Simulation summary

r2SCAN gives rhombohedral alite (Ca₃SiO₅) (+1% [0001] uniaxial strain) a V/N of 13.7 Å3/atom. Measurements on unstrained Ca3SiO5 (R3m) find a volume of 13.10 Å³/atom (diffraction).